First-principles data

crystal, space group, system, experiment, theory, remark, average volume per atom [Å³ per atom]
PtIr2Cu3, P-6m2, +1.5% biaxial strain in the (0001) plane, -, r2SCAN-L, -, 13.9
MnFe2ZnN, "P4/mmm, tetragonal", +2% equibiaxial strain in (110), -, PET-OMat-S (machine-learned potential), -, 11.2
hexagonal GaTe, -, -, GaTe (C2/m): volume = 29.94 Å³/atom (diffraction), r2SCAN+D3(BJ), -, 30.5
ScGaN2, "Cm, monoclinic", +2% uniaxial deformation along [010], -, DFT-PBEsol, -, 12.4
Al4AsBi3, "Pmm2, orthorhombic", -, -, DFT-r2SCAN, -, 29.6
PdNi2Sn4, "R-3m, rhombohedral", at p = 12 GPa, -, DFT-PBEsol, -, 17.2
Ga3AlAsSb2P, "Pm, monoclinic", -, -, DFT-PBEsol, -, 24.8
CrReNi8, P4/m, -, -, DFT-PBEsol, -, 10.8
CaMnSn, "P4/nmm, tetragonal", -, volume = 25.13 Å³/atom (diffraction), DFT-HSE06, -, 26.0
BaSr3C8, C2, -, -, DFT (LDA), doubtful: the cell isn't fully relaxed, 19.1
MgHf4Zn, P4/mmm, -, -, vdW-DF2, -, 22.1
Y3RhZn2, "P4/mmm, tetragonal", -, -, BLYP, -, 22.6
CuPt, "P4/nmm, tetragonal", -, -, DFT-r2SCAN, -, 13.4
MoW2AlN4, "P3m1, trigonal", -, -, DFT-r2SCAN, -, 11.4
BiSeI, "P6_3mc, hexagonal", -, "BiSeI (Pnma): volume = 32.34 Å³/atom (293 K, diffraction)", vdW-DF-cx, -, 34.1
CaLa3Pd2Zn4, C2, -, -, SG4, -, 21.9